According to r2SCAN meta-GGA, RuAl2 in I4/mmm has an E_form of -0.7 eV/atom.

According to RPBE, Cu6 Dy3 Sn5 in Immm, #71 (remark: +1.11 eV and +1.37 eV on other faces) has an E_ads(H) − E_ads(OH) (RPBE) of 0.95 eV.

At the r2SCAN+U+rVV10 level, Bi2 Fe1 O6 in P321, #150 shows a net magnetization of 0.5 Bohr magnetons per atom.

At the r2SCAN meta-GGA level, Fe4 Si4 Zr3 in Immm, #71 shows a maximum local magnetic moment of 2.22 μB, a μ_0M_s of 0.00 T, an unsigned degree of spin polarisation at EF of 0.00 % and an E(lowest non-FM order) − E(FM) of -24 meV per magnetic atom.

At the r2SCAN, against HSE06's band edges level, an interstitial nickel atom in Al2 O5 Sr2 in Ima2, #46 shows a donor ionization energy of 1.78 eV and a deepest defect level measured from the nearest band edge of 1.80 eV.

At the HSE06, as a correction to r2SCAN+rVV10 level, copper(I) orthovanadate (100) in I-42m, #121 (remark: a learned potential puts a cut that couldn't be used 0.29 J/m² lower; the crystal distorts in a learned potential) shows an ionization energy I from DFT-HSE06 of 6.80 eV and an EA (HSE06, most stable surface) of 4.98 eV.

At the r2SCAN meta-GGA level, Au9 In2 La3 in Immm, #71 shows an atomic volume of 22 Å³ per atom.

According to r2SCAN meta-GGA, the (10-17) surface of Sc2GeSe in R-3m has an E_surf of 0.9 J/m².

According to r2SCAN+rVV10, B2 C2 Y1 in P4/mbm, #127 has a shear modulus of 133 GPa and a tensile modulus of 324 GPa. In the lab, it shows a shear modulus of 87 GPa (polycrystal) and a Young's modulus of 207 GPa (polycrystal).

According to r2SCAN meta-GGA, Ni1 V1 (112) in I41/amd, #141 has a work function of 4.6 eV.

According to r2SCAN meta-GGA, Al8 Mg1 Pd6 (11-20) in R-3, #148 has an E_surf of 1.4 J/m².

At the r2SCAN+rVV10 level, Hg2 Sr1 (11-22) in P6/mmm, #191 (remark: perhaps lowered by a distortion) shows an E_surf of 0.7 J/m².

At the r2SCAN+rVV10 level, Al1 K6 Na3 Sb4 (11-23) in P63/mmc, #194 (remark: may be polar) shows an E_surf of 0.4 J/m².

According to the study of a defect in HSE06 (with r2SCAN's lattice and size correction), a tungsten dopant on a tantalum site in monoclinic lanthanum orthotantalate has a donor level below the CBM (HSE06) of 1.32 eV, a defect acceptor charge transition level (CTL) relative to EV from the HSE06 hybrid functional of 4.13 eV and a HSE06 energy separation between the deepest defect level and the nearest band edge of 1.32 eV.

According to GLLB-SC, Bi3 O2 Se3 in I4/mmm, #139 has a theoretical ΔEg (smallest vertical gap minus band gap, GLLB-SC) of 0.01 eV.

At the r2SCAN meta-GGA level, Ni2 Sc3 (111) in P-1, #2 (non-spin-polarized) shows an E_surf of 1.4 J/m².

According to r2SCAN meta-GGA, a neutral selenium vacancy in As1 Sb2 Se2 in C2/m, #12 has a net magnetic moment of the vacancy supercell relative to the pristine supercell of 0.00 μB.

According to r2SCAN meta-GGA, As3 Be2 P1 Si2 in C2, #5 has a shear modulus of 67 GPa and a tensile modulus of 160 GPa.

According to r2SCAN meta-GGA, BaTb2MgO5 in Pnma has a mean linear thermal expansion coefficient at 300 K within the full quasi-harmonic approximation (r2SCAN) of 10.7 ×10⁻⁶ K⁻¹ and a fraction of the positive contribution to thermal expansion canceled by modes with negative Grüneisen parameters at 300 K (r2SCAN) of 0.00 %.

At the HSE06 hybrid DFT level, Al1 Lu3 O6 in R-3, #148 shows a theoretical minimum direct energy gap of 6.31 eV and a theoretical band gap with SOC of 6.11 eV.

According to RPBE, the (01-15) surface of Ta2NbC2 in R-3m has a RPBE ΔE_ads(*H) of -1.018 eV.

According to r2SCAN+rVV10, Sc3BiO in Pm-3m has a mass density of 6.65 g/cc, an energy above the convex hull of competing phases of 241 meV atom⁻¹, a cohesive energy of 5.07 eV/atom and an electronic DOS g(EF) of 1.04 per eV per atom.

At the r2SCAN meta-GGA level, S2 Te1 Zn3 in Cc, #9 shows a high-frequency dielectric constant ε∞ (r2SCAN) of 6.35.

According to r2SCAN+rVV10, calcium tin oxide in Pnma, #62 has a shear modulus of 90 GPa and a tensile modulus of 229 GPa. When it is measured, the shear modulus is 88 GPa (powder, ultrasonic interferometry).